## W3MoSe12 (P4), at 2 GPa
PET-MAD-S 1.6+D3(BJ) (machine-learned potential) results
remark: doubtful: it relaxed to a cell whose proportions differ from the given one's by over 8%
volume: 24.6 A^3/atom

## nickel(II) sulfide (P4_2/m, #84)
DFT (r2SCAN) results
volume: 14.4 A^3/atom
measured: NiS (R3m): volume = 13.96 Å³/atom (diffraction)

## Ta2W3NbC6 (Cm, #8)
DFT (PBEsol) results
volume: 10.8 A^3/atom

## Zn4SSe3 (Pm, #6)
MACE-MPA-0+D3(BJ) (machine-learned potential) results
volume: 22.0 A^3/atom

## zinc-blende aluminum antimonide
SevenNet-0 (machine-learned potential) results
volume: 30.2 A^3/atom
measured: volume = 28.86 Å³/atom (diffraction)

## TbN (Fm-3m), -0.8% uniaxial strain along [111]
PET-OMat-S (machine-learned potential) results
volume: 15.0 A^3/atom
measured: unstrained TbN (Fm-3m): volume = 15.01 Å³/atom (diffraction)

## TiZrS4 (P-3m1), +1.2% biaxial strain in the (0001) plane
DFT-LDA results
volume: 19.4 A^3/atom

## SrMg2N2 (P4mm)
SevenNet-l3i5 (machine-learned potential) results
volume: 16.9 A^3/atom

## ZnCdSn2O6 (R3, #146)
DFT (PBE) results
volume: 12.7 A^3/atom

## TaNb4C5 (R-3m, #166), under 12 GPa
DFT (PBE) results
volume: 10.9 A^3/atom

## zinc silicon nitride (P-6m2, #187), under 1.5 GPa
DFT-LDA results
volume: 11.1 A^3/atom

## SiSn (F-43m)
vdW-DF-cx results
volume: 27.4 A^3/atom